Simulation summary

MACE-MPA-0 (machine-learned potential) run on CuGaW2O8 in P2 finished: Hill shear modulus = 47.38 GPa, E_VRH = 128.1 GPa, Hill-averaged Poisson ratio = 0.351
DFT (r2SCAN) run on rock-salt zirconium mononitride finished: Hill-averaged Poisson ratio = 0.251, vL (polycrystal) = 8.091 km s⁻¹, speed of sound (shear waves, polycrystal) = 4.666 km s⁻¹, Debye characteristic temperature from elastic data = 672.6 K [experiment: Poisson's ratio = 0.26, Debye temperature = 515 K (B1, calorimetric, computed per mole of metal atoms only, low-temperature specific heat)]
MACE-MPA-0 (machine-learned potential) run on Al1 Ga1 In2 O6 in #146 finished: Hill shear modulus = 79.49 GPa, E_VRH = 207.9 GPa, highest phonon frequency at q = 0 for the cell used in the calculation = 628.9 1/cm, mixing energy relative to InGaO3 and InAlO3 in the R32 structure = -1.653 meV per atom, Hill-averaged Poisson ratio = 0.307, vL (polycrystal) = 6.752 km s⁻¹
DFT (PBE) run on Ni1 Pd2 Pt1 Si4 in #6 finished: lattice parameter along the a axis = 5.519 Å, lattice parameter b = 3.506 Å, unit-cell parameter c = 5.980 Å
DFT (PBEsol) run on B2 Ta3 in #127 finished: DOS within ~0.4 eV of EF = 0.285 states/eV per atom
DFT (PBEsol) run on Na2NiAlF7 in Imma finished: max. atomic spin moment ms = 1.649 μ_B [experiment: Na2NiAlF7 (phase not stated): ordered moment = 1.1 μB (for Ni, 4.2 K, neutron diffraction)]
PW91 run on As1 Cr1 Cs1 P1 Te7 in #1 (remark: doubtful: the gap is so narrow that the bands may be inverted) finished: electron effective mass m* = 0.33 m_e
rev-vdW-DF2 run on 1T-PtS2 in P-3m1, sheet, 1 layer finished: VBM depth below vacuum = 6.6 eV
HSEsol run on CoCl2 (cobalt(II) chloride) in #164, two-dimensional crystal, 3-layer finished: max. atomic spin moment ms = 2.660 μ_B
DFT (PBE) run on Au1 Ga2, (111)-cut slab, roughly 7 angstroms thick finished: DOS within ~0.2 eV of EF = 0.411 states/eV per atom
DFT (r2SCAN) run on Ge1 Si1 W1(010) slab in #59, 16.1 Å thin film finished: DOS within ~0.2 eV of EF = 0.393 states/eV per atom
AM05 run on Chevrel-phase BaMo6S8, Bi at the Mo position, 16.7% Bi-doped finished: DOS within ~0.4 eV of EF = 0.414 states/eV per atom
MACE-MPA-0 (machine-learned potential) run on fcc aluminum finished: bulk modulus = 82 GPa [experiment: bulk modulus = 76 GPa (polycrystal, average value)]
DFT (PBEsol) run on C2 N4 Nb5 Ta1 in #8 (remark: doubtful: it includes the strain energy of another functional's geometry) finished: mixing energy relative to Ta3CN2 and Nb3CN2 in the Amm2 structure = -4.364 meV per atom
rev-vdW-DF2 run on B1 Ga3 In2 N6 in #174 finished: ρ_calc = 4.689 g cm⁻³, mean NN distance = 1.758 Å, lattice parameter along the a axis = 5.562 Å, unit-cell parameter c = 7.054 Å, mean separation ⟨d⟩ between boron and its 3 closest neighbors = 1.517 Å, mean separation ⟨d⟩ between gallium and its 3 closest neighbors = 1.842 Å
PET-OMAD-S (machine-learned potential) run on C1 S1 Si1 Zn1 in #160, As at the C position, 1 out of 7 finished: substitutional energy = -1.3 eV
r2SCAN+D4 run on Ga1 In3 S1 Se1 Te2 in #8 (remark: doubtful: it includes the strain energy of another functional's geometry) finished: mixing energy relative to In4Te2SeS and Ga4Te2SeS in the Cm structure = -1.438 meV per atom
PET-MAD-S 1.6 (machine-learned potential) run on SnGeSc2Sb2S8 in C222 finished: volume per atom = 23 Å³ per atom
DFT (PBEsol) run on ordered PtGe0.5Si0.5(100) slab in #31, 5.4 Å thin film finished: DOS within ~0.2 eV of EF = 0.439 states/eV per atom
DFT-LDA run on ordered Ta0.5Nb0.5N(11-20) slab in #187, 4.4 Å thin film finished: DOS within ~0.2 eV of EF = 0.834 states/eV per atom
r2SCAN+D3(BJ) run on CdI2-type magnesium iodide in #164, two-dimensional crystal, 2-layer finished: VBM depth below vacuum = 6.7 eV
DFT (PBE) run on LiOs2AgO6 in R32, B substituting for O (next to 1 Li and 2 Os), 1 in 24 (remark: doubtful: it includes the strain energy of another functional's geometry) finished: substitutional energy = 3.4 eV
DFT (PBEsol) run on Al3 As2 Sb1(11-20) slab in #156, 10.3 Å thin film finished: calculated minimum direct band gap = 0.731 eV
PET-MAD-S 1.6+D3(BJ) (machine-learned potential) run on monoclinic indium monoselenide, two-dimensional crystal, thickness 1 layer finished: formation energy per atom = -0.5 eV atom⁻¹
DFT (PBEsol) run on S1 Se3 Sn1 Zr1, two-dimensional crystal (remark: doubtful: it includes the strain energy of another functional's geometry) finished: E_mix (reference: ZrSnSe4 and ZrSnS4 sheets of the same type) = 1.894 meV per atom
DFT (r2SCAN) run on Al6 Mo1 Ti1 in #12, vanadium at the Mo position, 1 out of 6 finished: lattice parameter along the a axis = 9.231 Å, lattice parameter b = 3.777 Å, unit-cell parameter c = 7.619 Å, average bond length at the dopant site (12 nearest neighbors) = 2.764 Å, volume change per atom = -0.129 %
DFT (PBE) run on In (indium) in #229, (001) surface plane, 5.7 Å thin film finished: mean NN distance = 3.283 Å, slab thickness between the outermost nuclei = 3.752 Å, minimum distance between any two atoms = 3.283 Å
DFT (r2SCAN) run on TaC (tantalum monocarbide), (001)-cut slab, roughly 9 angstroms thick finished: DOS within ~0.2 eV of EF = 0.287 states/eV per atom
DFT (PBE) run on tausonite (STO), vanadium at the Ti position, 1 out of 8 (remark: doubtful) finished: substitutional energy = 2.3 eV
AM05 run on SiSn in P3m1, Sb substituting for Sn (site 1 of 3), 1 in 12 (remark: doubtful) finished: DOS within ~0.4 eV of EF = 0.230 states/eV per atom
DFT (PBEsol) run on ordered Sn0.75Ge0.25O2 in #65, Ga at the Sn position (site 2 of 2), 1 out of 6 finished: substitutional energy = 1.5 eV
DFT (PBE) run on Al1 Ga1 O3 in #155, Si at the Al position, 1 out of 8 finished: lattice parameter along the a axis = 4.968 Å, unit-cell parameter c = 13.37 Å, average bond length at the dopant site (6 nearest neighbors) = 1.849 Å, volume change per atom = 1.147 %